{"compound": "ordered Sn₀.₇₅Ge₀.₂₅O₂", "space_group": "No. 71", "system": "under uniaxial strain of +1.5% in the [010] direction", "method": "PBE", "d_max from Sn to its first coordination shell [Å]": 2.117, "mean transverse strain ε_trans [%]": -0.183}
{"compound": "CGSe", "space_group": "No. 156", "method": "PBE", "calculated density [g/cm^3]": 5.245, "mean nearest-neighbour distance [Å]": 2.420, "cell length a [Å]": 4.027, "c-axis length [Å]": 6.566, "average of the 4 shortest interatomic distances from the Ga site [Å]": 2.521, "experimental value": "CuGaSe2 (chalcopyrite, I-42d): density 5.56 g/cm³"}
{"compound": "Cs2BaV4O12", "space_group": "P4/mmm", "method": "LDA+U", "theoretical band gap [eV]": 2.74}
{"compound": "cadmium indium hafnium oxide CdIn₂HfO₆", "space_group": "No. 187", "method": "r2SCAN+D3(BJ)", "volume per atom [Å3/atom]": 13.7}
{"compound": "ordered Ga₀.₅Al₀.₅As", "space_group": "No. 156", "system": "-1.6% equibiaxial strain in (0001)", "method": "PBEsol", "volume per atom [Å3/atom]": 22.4}
{"compound": "TiSnS₂Se₂", "space_group": "No. 156", "system": "-3% equibiaxial strain in (0001)", "method": "PBE+D3(BJ)", "volume per atom [Å3/atom]": 21.1}
{"compound": "ditantalum pentoxide", "space_group": "No. 65", "system": "(100)-plane biaxial strain: +2%, cell clamped out of plane", "method": "PBEsol", "remark": "without LO-TO splitting", "ω_max(Γ) [cm⁻¹]": 798}
{"compound": "TiMoN2", "space_group": "P-3m1", "system": "+1% biaxial strain in the (0001) plane", "method": "PBE", "mean magnitude of the group velocity on the Fermi surface [10⁵ m/s]": 3.246, "strain energy per atom [meV/atom]": 3.742, "avg. in-plane stress (+ = tension) [GPa]": 5.907}
{"compound": "NaCl-type potassium bromide", "method": "PBE", "volume per atom [Å3/atom]": 37.7, "experimental value": "volume 35.94 Å³/atom (diffraction)"}
{"compound": "TaCuAl2", "space_group": "I4/mmm", "method": "optB86b-vdW", "volume per atom [Å3/atom]": 15.4}
{"compound": "rock-salt TaC", "space_group": "Fm-3m", "method": "PBE", "Fermi-level density of states [states/eV per atom]": 0.321, "mean magnitude of the group velocity on the Fermi surface [10⁵ m/s]": 9.660}
{"compound": "wurtzite gallium monophosphide", "space_group": "No. 186", "system": "+1.6% equibiaxial strain in (101̄0)", "method": "LDA", "direction-averaged hole mass mh (harmonic mean) [m_e]": 0.200, "experimental value": "unstrained GaP (sphalerite, F-43m): hole mass 0.67 m_e"}
{"compound": "WSiC₂", "space_group": "No. 186", "system": "+3% equibiaxial strain in (0001)", "method": "r2SCAN", "volume per atom [Å3/atom]": 12.1}
{"compound": "lead tungsten oxide PbWO₅", "space_group": "No. 6", "system": "using the SnWO₅ cell parameters", "method": "PBEsol", "theoretical band gap [eV]": 0.60}
{"compound": "BaZn₂PAs", "space_group": "No. 156", "method": "MACE-MPA-0 (machine-learned potential)", "second-order elastic constant C44 [GPa]": 26.20, "Poisson's ratio (Hill)": 0.286, "longitudinal sound velocity vl (polycrystalline) [km s⁻¹]": 4.300, "polycrystalline shear wave velocity [km s⁻¹]": 2.353, "θD^el [K]": 271.8}
{"compound": "tetragonal platinous sulfide", "method": "PET-OMat-S (machine-learned potential)", "VRH shear modulus G [GPa]": 33.89, "Young's modulus (Voigt–Reuss–Hill average) [GPa]": 92.39, "second-order elastic constant C11 [GPa]": 168.5, "second-order elastic constant C12 [GPa]": 38.88, "second-order elastic constant C13 [GPa]": 104.6, "second-order elastic constant C33 [GPa]": 255.3}
{"compound": "thorium nickel silicide ThNi₂Si₂", "space_group": "No. 139", "method": "PET-OMat-S (machine-learned potential)", "remark": "without LO-TO splitting", "ω_max(Γ) [cm⁻¹]": 368}
{"compound": "ordered PbGe₀.₅Si₀.₅", "space_group": "No. 160", "method": "PBE", "formation enthalpy [eV per atom]": 0.23}
{"compound": "zincblende cadmium(II) selenide", "method": "PBEsol", "VRH shear modulus G [GPa]": 15.30, "Young's modulus (Voigt–Reuss–Hill average) [GPa]": 41.82, "second-order elastic constant C11 [GPa]": 63.77, "second-order elastic constant C12 [GPa]": 46.54, "second-order elastic constant C44 [GPa]": 22.47, "experimental value": "CdSe (F-43m): Young's modulus 53 GPa (film, on GaSb (211)B substrate, nanoindentation); CdSe (P63mc): shear modulus 15.3 GPa"}
{"compound": "sodium aluminum silicide NaAlSi", "space_group": "No. 129", "system": "under uniaxial strain of +0.75% in the [001] direction", "method": "PBEsol", "lowest zone-center optical phonon frequency (negative if imaginary) [cm⁻¹]": 107.1}
{"compound": "Ag₃AsSe₃", "space_group": "No. 161", "system": "external pressure of 1.5 GPa", "method": "r2SCAN", "volume per atom [Å3/atom]": 22.8, "experimental value": "Ag3AsSe3 (R3c) at ambient pressure: volume 23.06 Å³/atom (diffraction)"}
{"compound": "rocksalt caesium chloride", "space_group": "No. 225", "method": "PET-OMat-S (machine-learned potential)", "volume per atom [Å3/atom]": 44.4, "experimental value": "volume 43.24 Å³/atom (diffraction)"}
{"compound": "MoW3Te8", "space_group": "Imm2", "system": "-0.75% uniaxial strain along [001]", "method": "r2SCAN", "direction-averaged hole mass mh (harmonic mean) [m_e]": 0.516}
{"compound": "CuZnSSe", "space_group": "P3m1", "system": "-2% biaxial strain in the (10-10) plane", "method": "PBE", "N(E) within ~0.2 eV of EF [states/eV per atom]": 0.472, "mean magnitude of the group velocity on the Fermi surface [10⁵ m/s]": 3.970, "strain energy per atom [meV/atom]": 5.433, "avg. in-plane stress (+ = tension) [GPa]": -2.015}